First-principles data

Calculations on cupric selenide (space group P63mc) with MACE-MPA-0 (machine-learned potential) yield a ΔH_f of -0.13 eV atom⁻¹. Experimentally, CuSe (P63/mmc) has a formation enthalpy of -39.6 kJ/mol (at 298 K, by calorimetry).